Simulation summary

compound; symmetry; system; experiment; method; result
V3FeAl2C2; P3m1; (0001) plane strained biaxially by +1%; -; DFT (PBEsol); "electronic DOS in a window of about ±0.2 eV centered on the Fermi energy 0.531 states/eV per atom; spin polarization near EF -15.09 %; maximum site-projected spin moment 1.411 Bohr magnetons; E(ε) − E(0) 2.252 meV per atom; average in-plane stress (σxx + σyy)/2 (tensile > 0) 3.314 GPa"
C20H14N2S6; P21/c; at 3 GPa; C20H14N2S6 (P21/c) at ambient pressure: volume 12.11 Å³/atom (271 K, diffraction); PET-MAD-S 1.6+D3(BJ) (machine-learned potential); average volume per atom 10.0 Å³ per atom
Pb2SeTe; P4/mmm; -; -; PET-OMAD-S (machine-learned potential); average volume per atom 31.1 Å³ per atom
La2PdCuSi4; Amm2; -; -; r2SCAN meta-GGA; E_f -0.78 eV per atom
ZrV2C2; R-3m; -; -; r2SCAN meta-GGA; "crystal density 6.094 g cm⁻³; average nearest-neighbour interatomic distance 2.092 angstrom; lattice parameter a 3.066 angstrom; c 21.81 angstrom; average distance from the Zr site to its 6 nearest neighbors 2.328 angstrom"
Ta3Ir2; P4/mmm; -; -; DFT (PBEsol); average volume per atom 16.2 Å³ per atom
Nb8CuNi3In12; R-3m; -; -; BEEF-vdW; electronic DOS in a window of about ±0.4 eV centered on the Fermi energy 0.584 states/eV per atom
FeRh2S4; P-1; -; -; PET-OMat-S (machine-learned potential); average volume per atom 16.2 Å³ per atom